DFT results

When orthorhombic Ba2PaBi3 (Fddd) is calculated with DFT-r2SCAN, the bulk modulus is 38 GPa.

We ran vdW-DF-cx on Sb2S (C2/m) and found that its volume is 28.9 Å³/atom.

We ran DFT-r2SCAN on monoclinic Ti5Sn (P2_1/m) and found that its volume is 17.9 Å³/atom.

When the (10-17) surface plane of rhombohedral Co10Ge3O16 (R-3m) is calculated with DFT-r2SCAN (remark: may be polar), the surface energy is 1.29 J/m2.

When the (001) surface of MnSiB (P21/m) is calculated with DFT-r2SCAN, the work function is 4.47 eV.

We ran DFT-r2SCAN on orthorhombic Y3RuO7 (Amm2) and found that its energy of formation is -3.05 eV/atom.

We ran r²SCAN+rVV10 on the (102) surface plane of tetragonal Zn2GeSiP4 (I-4) and found that its surface energy is 1.13 J/m2.

We ran HSE06 with spin-orbit coupling on rhombohedral Bi8Se3 (R-3m) and found that its calculated band gap is 0.00 eV.

We ran r²SCAN+rVV10 on the (11-20) surface of Cd5Se4S (P3m1) and found that its surface energy is 0.45 J/m2.

When orthorhombic YAu (Cmcm) is calculated with DFT-r2SCAN, the bulk modulus is 90 GPa.

We ran DFT-r2SCAN on MgGe(BO3)2 (R-3) and found that its volume is 8.7 Å³/atom.

We ran DFT-PBEsol on alpha-Ta5Si3 (I4/mcm) and found that its shear modulus is 142 GPa and its Young's modulus is 354 GPa.

We ran DFT-r2SCAN on the (011) surface plane of orthorhombic NbNiAl (Imma) and found that its surface energy is 2.31 J/m2.

We ran DFT-r2SCAN on the (311) surface plane of C15b ZrNi5 and found that its surface energy is 2.39 J/m2.

When Heusler LiNi2Ge is calculated with ab initio molecular dynamics (r²SCAN, at a learned potential's melting point), the volume of the crystal at the calculated melting point, by ab initio dynamics is 11.75 Å³ per atom.

We ran DFT-r2SCAN on Zr2Ni17 (P63/mmc) and found that its density is 8.80 g/cm³, its energy above competing phases is 39 meV/atom, its cohesive energy is 4.91 eV/atom and its states at Fermi level is 0.973 per eV per atom.

We ran DFT-HSE06 on orthorhombic CsCu5S3 (Pmma) and found that its calculated least direct gap is 1.26 eV and its calculated band gap with spin-orbit coupling is 1.24 eV. Measurements on it find a band gap of 1.41 eV (UV-vis diffuse reflectance).

When tetragonal Rb2KScF6 is calculated with DFT-r2SCAN, the energy of formation is -3.57 eV/atom.

We ran DFT-r2SCAN on trigonal Co2CuGe2 (P3m1) and found that its density is 8.34 g/cm³, its energy above competing phases is 114 meV/atom, its cohesive energy is 4.19 eV/atom and its states at Fermi level is 0.45 per eV per atom.

When tetragonal Ta2Si (I4/mcm) (NM calculation) is calculated with DFT-r2SCAN, the density is 13.49 g/cm³, the cohesive energy is 7.47 eV/atom and the states at Fermi level is 0.475 per eV per atom. In the lab, Ta2Si (I4/mcm) shows a density of 13.54 g/cm³ (X-ray).

We ran AMSET (on r²SCAN's bands) on ilmenite-type TiSnO3 (R-3) (light: lamp, lifetime: 1, gap: G0W0, bands: semilocal) and found that its mobility of electrons in the cell is 21.8 cm²/(V s) and its mobility of holes in the cell is 146.4 cm²/(V s).

When the (012) surface plane of monoclinic C6F8 (P2_1/c) is calculated with r²SCAN+D4, the surface energy is 0.10 J/m2.

We ran DFT-r2SCAN on the (101) surface of ZrNi2Al5 (I4/mmm) (no spin) and found that its surface energy is 1.82 J/m2.

We ran DFT-r2SCAN on orthorhombic Si2BP (Pmm2) and found that its net moment is 0.00 μB/atom.